First-principles data

formula  symmetry  case  method  remark  result  lab value
CrScMgS4  Imma  zirconium incorporated on the scandium sublattice (Zr_{Sc}), on 1 of 4 sublattice sites  HISS  doubtful: the moment doesn't fit the electron count, so bands are partly filled on this k-mesh  computed maximum bandgap in the neighbourhood of the Fermi energy 2.525 eV; computed energy of the lowest unoccupied state relative to the highest occupied state 0.000 eV; total spin magnetic moment of the cell 12.5 Bohr magnetons; maximum local spin moment 3.167 Bohr magnetons  -
CuHg2GaSe4  I-42m  neutral Cu-on-Ga antisite, 32-atom cell  DFT-HSE06  -  computed maximum bandgap in the neighbourhood of the Fermi energy 0.312 eV; computed energy of the lowest unoccupied state relative to the highest occupied state 0.000 eV; maximum local spin moment 0.000 Bohr magnetons  -
scheelite-type YVO4  I41/a  Li substituting for V, 1 in 8  DFT-HSE06  -  computed maximum bandgap in the neighbourhood of the Fermi energy 2.807 eV; computed energy of the lowest unoccupied state relative to the highest occupied state 2.807 eV; total spin magnetic moment of the cell 4 Bohr magnetons; maximum local spin moment 0.802 Bohr magnetons  undoped YVO4 (I41/amd): band gap 3.78 eV (optical absorption)
ZnHg3Cd2Se6  P3m1  neutral interstitial lithium (Li_{i}), 36-atom host supercell  DFT-HSE06  -  computed maximum bandgap in the neighbourhood of the Fermi energy 0.518 eV; computed energy of the lowest unoccupied state relative to the highest occupied state 0.000 eV  -